DFT results

crystal & space group & system & theory & remark & enthalpy of formation [eV per atom] & experiment \\
\hline
β-trisilicon tetranitride & - & - & PET-OMAD-S (machine-learned potential) & - & -1.25 & formation enthalpy -828 kJ/mol (powder, 298.15 K, fluorine combustion calorimetry) \\
Nb$_{2}$CaSr$_{5}$O$_{8}$ & I4/mmm, no. 139 & - & SevenNet-l3i5 (machine-learned potential) & - & -2.10 & - \\
CdAsP & I212121 & - & DFT (PBEsol) & - & -0.06 & - \\
SiGeO$_{4}$ & C222$_{1}$, no. 20 & - & MACE-MPA-0 (machine-learned potential) & - & -2.38 & - \\
PbK$_{4}$O$_{4}$ & P$\bar{1}$, no. 2 & - & WC & doubtful: it includes the strain energy of another functional's geometry & -1.28 & - \\
Cu$_{9}$NiPt$_{2}$ & P4/mmm, no. 123 & - & DFT-LDA & - & -0.06 & - \\
Pb2HfTiO6 & P4/mmm & - & SevenNet-l3i5 (machine-learned potential) & - & -2.41 & - \\
K$_{3}$RbSe$_{2}$Br$_{12}$ & P$\bar{4}$m2, no. 115 & - & PBEsol+D3(BJ) & doubtful: it includes the strain energy of another functional's geometry & -1.30 & - \\
TaNbS4 & Cm & - & PET-MAD-S 1.6 (machine-learned potential) & doubtful: it includes the strain energy of another functional's geometry & -1.21 & - \\
ZnTe & P6422 & - & PBE+D3(BJ) & doubtful: it includes the strain energy of another functional's geometry & -0.28 & ZnTe (F-43m): formation enthalpy -119.2 kJ/mol (experimental value from handbooks) \\
MoW$_{2}$Si$_{5}$Ge & P1, no. 1 & - & DFT (PBEsol) & doubtful: it includes the strain energy of another functional's geometry & -0.36 & - \\
Na4Ag3AuTe2Se2 & Fmm2 & - & r2SCAN meta-GGA & - & -0.65 & - \\
ZnCd$_{6}$Te$_{7}$ & Cm, no. 8 & - & MACE-MPA-0 (machine-learned potential) & - & -0.49 & - \\
ZrGeSi$_{4}$N$_{8}$ & Pm, no. 6 & - & PW91 & doubtful: it includes the strain energy of another functional's geometry & -0.85 & - \\
TiSnS4 & P2/m & - & PBE+D3(BJ) & - & -0.91 & - \\
AlIn$_{5}$N$_{4}$AsP & Cm, no. 8 & - & SCAN & doubtful: it includes the strain energy of another functional's geometry & -0.19 & - \\
ZnCd$_{2}$Te$_{3}$ & Pm, no. 6 & - & DFT-LDA & doubtful: it includes the strain energy of another functional's geometry & -0.34 & - \\
TaCu$_{3}$Se$_{2}$S$_{2}$ & Cmm2, no. 35 & - & DFT-LDA & doubtful: it includes the strain energy of another functional's geometry & -0.54 & - \\
aluminium antimonide & I$\bar{4}$m2, no. 119 & - & SevenNet-l3i5 (machine-learned potential) & - & 0.06 & AlSb (F-43m): formation enthalpy -50.4 kJ/mol \\
MgCdTe$_{2}$ & I$\bar{4}$2d, no. 122 & - & PET-MAD-S 1.6+D3(BJ) (machine-learned potential) & - & -0.81 & - \\
rock-salt hafnium(III) nitride & Fm$\bar{3}$m, no. 225 & - & revPBE & doubtful: it includes the strain energy of another functional's geometry & -1.56 & formation enthalpy -88.2 kcal/mol (B1, 298 K) \\
MoNbN$_{2}$ & Imm2, no. 44 & - & DFT (PBEsol) & - & -0.95 & - \\
rock-salt lithium chloride & - & - & DFT (PBEsol) & - & -1.89 & formation enthalpy -408.8 kJ/mol (cubic, 298 K) \\
BiIn$_{2}$Ag$_{3}$O$_{6}$ & C2/m, no. 12 & - & vdW-DF-cx & doubtful: it includes the strain energy of another functional's geometry & -1.02 & - \\
V$_{2}$BiLuO$_{8}$ & I$\bar{4}$, no. 82 & - & r2SCAN meta-GGA & - & -2.70 & - \\
SbVC$_{2}$ & R3m, no. 160 & 2D sheet, 1 monolayer & SevenNet-0+D3(BJ) (machine-learned potential) & - & 0.85 & - \\
MoWCa$_{2}$O$_{8}$ & I$\bar{4}$, no. 82 & - & DFT (PBE) & - & -2.60 & - \\
Cd2ZnSSe2 & I-4m2 & - & DFT-LDA & doubtful: it includes the strain energy of another functional's geometry & -0.61 & - \\
SnTiO$_{4}$ & Cmmm, no. 65 & - & MACE-MPA-0 (machine-learned potential) & - & -2.48 & - \\
Sc$_{3}$BiSe$_{2}$Te$_{4}$ & - & 2D sheet & DFT-LDA & doubtful: it includes the strain energy of another functional's geometry & -1.06 & - \\
AlGaP$_{2}$ & Pmn2$_{1}$, no. 31 & - & DFT-LDA & - & -0.49 & - \\
rock-salt tin monophosphide & Fm$\bar{3}$m, no. 225 & - & SevenNet-0 (machine-learned potential) & - & -0.05 & - \\